Compound	Symmetry	System	Method	Remark	Result	experiment
Fe7Ir	I4/mmm	-	MACE-MPA-0 (machine-learned potential)	-	cell volume per atom 12.4 Å3/atom	-
K$_{3}$HfNb$_{2}$O$_{9}$	P$\bar{3}$m1	-	rMS-RPBEl	-	D(E) averaged from about 0.4 eV below to about 0.4 eV above E$_{F}$ 0.391 states/eV per atom	-
Ti$_{4}$Ir$_{3}$	P$\bar{1}$	neutral titanium vacancy (site 5 of 5), 28-atom cell	DFT-LDA	-	D(E) averaged from about 0.4 eV below to about 0.4 eV above E$_{F}$ 0.867 states/eV per atom	-
Y$_{6}$BiSe$_{5}$	C2/m	neutral selenium vacancy (site 1 of 3), 36-atom cell	DFT-LDA	-	D(E) averaged from about 0.4 eV below to about 0.4 eV above E$_{F}$ 0.499 states/eV per atom	-
Y$_{2}$PtAg	P4/mmm	(110) surface, 5.0 Å film	SCAN+rVV10	-	theoretical VBM–CBM gap 0.00 eV	-
YZrN2	P4/mmm	neutral Zr-on-Y antisite, 32-atom cell, from the pure elements	mBEEF	doubtful: it includes the strain energy of another functional's geometry	defect formation energy -0.04 eV	-
Hf$_{2}$V$_{3}$W$_{4}$	Immm	-	r²SCAN	-	theoretical VBM–CBM gap 0.00 eV	-
Ca$_{2}$LaAu$_{2}$	-	slab model of the (101) surface, about 8 Å thick (on the ordered crystal's own axes), with Sr for the outermost Ca	r²SCAN	-	D(E) averaged from about 0.2 eV below to about 0.2 eV above E$_{F}$ 0.816 states/eV per atom	-
Mg2FeGa3	P63/mmc	neutral Mg-on-Fe antisite, 36-atom cell	r2SCAN+rVV10	-	D(E) averaged from about 0.4 eV below to about 0.4 eV above E$_{F}$ 0.351 states/eV per atom; spin polarisation near the Fermi level -31.39 %; net spin magnetic moment per cell 9.757 Bohr magnetons; highest spin moment of any atom 2.318 Bohr magnetons	-
MgS$_{2}$C$_{2}$O$_{6}$F$_{6}$	R$\bar{3}$	freestanding sheet, 2 layers	vdW-DF2	-	effective mass of electrons 0.71 m0	-
LiAgGa$_{2}$Se$_{4}$	I$\bar{4}$	-	HSE	-	theoretical largest energy gap near the Fermi level 2.331 eV; theoretical E$_{gap}$ (HOMO-LUMO) 2.331 eV	Li0.5Ag0.5GaSe2 (alloy, I-42d): band gap = 2.2 eV
Li2ZrO3	Cmmm	(010) surface, 4.7 Å film	vdW-DF-cx	-	E$_{vac}$ − E$_{CBM}$ 2.27 eV	-
Ni$_{5}$AsTe$_{2}$	I4/mmm	freestanding sheet, 3 layers	r2SCAN+D3(BJ)	-	theoretical VBM–CBM gap 0.00 eV	-
Pd$_{3}$Ag$_{4}$	Immm	(010) surface, 9.9 Å film	MS-PBEl	-	WF 4.56 eV	-
Zn$_{2}$GeO$_{4}$	R$\bar{3}$	antimony-for-germanium substitution, 1 in 6	HSE	doubtful: it includes the strain energy of another functional's geometry	ΔE$_{sub}$ 3.30 eV	-
AsSe2	C2/m	sheet, 3 layers	vdW-DF2	-	E$_{vac}$ − E$_{CBM}$ 4.59 eV	-
Y$_{6}$C$_{2}$N	C2/m	(010) surface, 3.5 Å film	BEEF-vdW	-	D(E) averaged from about 0.2 eV below to about 0.2 eV above E$_{F}$ 1.027 states/eV per atom	-
MgSnO$_{2}$	Aem2	neutral oxygen self-interstitial, 32-atom cell, from the pure elements	r2SCAN+D3(BJ)	-	defect formation energy -0.91 eV	-
YbAl3	Pm-3m	-	DFT-LDA	doubtful: it includes the strain energy of another functional's geometry	formation enthalpy -0.26 eV atom⁻¹	formation enthalpy = -130 kJ/mol (give or take 0.021, by direct calorimetry)
RuAgCuO$_{4}$	Imma	iridium-for-ruthenium substitution, 1 in 4	GGA-PBEsol	doubtful: it relaxed to a cell whose proportions differ from the given one's by over 8%	D(E) averaged from about 0.4 eV below to about 0.4 eV above E$_{F}$ 0.612 states/eV per atom; spin polarisation near the Fermi level -0.66 %; net spin magnetic moment per cell 2.147 Bohr magnetons; highest spin moment of any atom 0.525 Bohr magnetons	-
BeP$_{2}$	C2/c	bromine-for-phosphorus substitution (site 2 of 5), 1 in 32	r²SCAN	-	lattice parameter a 10.11 Å; b 10.11 Å; lattice parameter c 7.986 Å; ⟨d$_{NN}$⟩ (dopant site, 4-fold coordination) 2.555 Å; volume change per atom 1.716 %	-
Mg$_{4}$La$_{2}$PtAg	Amm2	(010) surface, 11.0 Å film	HISS	-	theoretical VBM–CBM gap 0.00 eV	-
AuCu2Ag4In2	Cm	-	r²SCAN	-	polycrystalline transverse sound velocity 1.327 km s⁻¹; elastic Debye temperature θ$_{D}$ 174.4 K	-
Pd$_{2}$Co$_{2}$Ni$_{2}$Ge$_{3}$	Amm2	-	SevenNet-0 (machine-learned potential)	-	cell volume per atom 13.2 Å3/atom	-